Calculated properties

When MgLaMn2Al intermetallic (space group I-4m2) is calculated with PBEsol+SOC, the D(E) averaged from about 0.2 eV below to about 0.2 eV above EF is 0.748 states/eV per atom, the max. atomic spin moment ms is 1.140 Bohr magnetons and the maximum absolute site-resolved orbital moment m_orb is 0.016 Bohr magnetons. We ran r2SCAN+rVV10 on HfWSe2Te2 (space group P-6m2) and found that its D(E) averaged from about 0.2 eV below to about 0.2 eV above EF is 0.283 states/eV per atom, its arithmetic mean of the Voigt and Reuss shear moduli is 12.41 GPa, its aggregate Young's modulus Y (VRH) is 33.26 GPa, its elastic stiffness constant C11 is 70.70 GPa, its elastic stiffness constant C12 is 54.22 GPa and its elastic stiffness constant C13 is 9.70 GPa. We ran r2SCAN-L on copper silver antimonide (CuAgSb) (space group P4/nmm) and found that its D(E) averaged from about 0.2 eV below to about 0.2 eV above EF is 0.359 states/eV per atom. We ran optB86b-vdW on In (space group I4/mmm) (+1.6% uniaxial strain along [110], other dimensions held) and found that its D(E) averaged from about 0.2 eV below to about 0.2 eV above EF is 0.439 states/eV per atom, its mean Fermi velocity ⟨vF⟩ is 15.09 10⁵ m/s, its ħω_p (directional average) is 10.09 eV and its directionally averaged resistivity–mean free path product is 7.649 10⁻¹⁶ Ω m². Measurements on unstrained In (I4/mmm) find a plasma energy of 10.9 eV (unrestricted Drude plus two-Lorentz fit).